Simulation summary

We ran TASK on OsHBr2Cl4 (C2/m) and found that its largest atomic spin magnetic moment is 2.047 μB.

We ran DFT-PBEsol on Fe2BiSbO8 (Immm) and found that its largest atomic spin magnetic moment is 1.798 μB and its density of electronic states g(E) within roughly 0.4 eV on either side of the Fermi level is 0.421 states/eV per atom.

When MnPtS4 (C2/m) is calculated with DFT-HSE06, the largest atomic spin magnetic moment is 3.490 μB.

We ran DFT-HSE06 on KUCuS3 (Cmcm) (+0.5% uniaxial strain along [001]) and found that its largest atomic spin magnetic moment is 1.874 μB.

When LaIrSbO6 (P312) is calculated with HSE12s, the largest atomic spin magnetic moment is 0.802 μB.

We ran DFT-PBEsol on VSn4 (I-42m) (+1% uniaxial strain along [100]) (remark: doubtful) and found that its largest atomic spin magnetic moment is 1.259 μB.

When ZnCoSe2 (P-4m2) is calculated with DFT (LDA), the largest atomic spin magnetic moment is 1.095 μB.

When ErZrCo2 (Fm-3m) (-3% biaxial strain in the (110) plane) is calculated with DFT-PBEsol, the largest atomic spin magnetic moment is 2.616 μB and the mean in-plane normal stress in the tension-positive convention is -6.226 GPa.

We ran DFT-HSE06 on Hf2FeN (R3m) and found that its largest atomic spin magnetic moment is 2.488 μB.

We ran DFT-r2SCAN on UNCl (P4/nmm) (+3% uniaxial strain along [001], other dimensions held) and found that its largest atomic spin magnetic moment is 1.981 μB.

When SrRuNi3O8 (R-3m) is calculated with DFT-HSE06, the largest atomic spin magnetic moment is 2.148 μB.

We ran rVV10 on FeI3 (C2/m) and found that its largest atomic spin magnetic moment is 1.038 μB.

When NpCl3 (P63/m) is calculated with MS0, the largest atomic spin magnetic moment is 3.972 μB.

When BaFe4O7 (P63/m) is calculated with HSE12 (remark: not the ground state), the largest atomic spin magnetic moment is 4.256 μB.

We ran Hartree-Fock on NiMoO4 (Cmcm) (spins up-down-up-down) and found that its largest atomic spin magnetic moment is 1.870 μB and its energy measured from the state obtained with initially parallel spins is -0.378 meV per Ni atom. In the lab, NiMoO4 (C2/m) shows an ordered moment of 1.62 μB (for Ni, 1.5 K, neutron powder diffraction).

We ran LAK on Ba2OsBiO6 (R-3) (remark: doubtful: the run may have ended in a false, metastable or unconverged electronic or spin state) and found that its largest atomic spin magnetic moment is 0.000 μB.

We ran MS1 on CrGe2F6 (P-1) and found that its largest atomic spin magnetic moment is 3.734 μB.

We ran r²SCAN-L on NiPtF6 (P312) and found that its largest atomic spin magnetic moment is 1.687 μB.

We ran DFT-r2SCAN on BaNiO2 (P3121) (spins up-up-down) and found that its largest atomic spin magnetic moment is 1.423 μB.

We ran optB86b-vdW on Zn3MnO4 (Pmmm) and found that its largest atomic spin magnetic moment is 4.312 μB.

We ran DFT-HSE06 on SrCaFeGeO6 (P42/mmc) and found that its largest atomic spin magnetic moment is 3.669 μB.

When LiCr2IO6 (R3) is calculated with BEEF-vdW, the largest atomic spin magnetic moment is 2.667 μB.

We ran DFT-PBEsol on SrFeBi2O6 (R3) (spins parallel) and found that its largest atomic spin magnetic moment is 3.739 μB.

We ran DFT-r2SCAN on SrSb2Co2O7 (C2) and found that its largest atomic spin magnetic moment is 2.850 μB.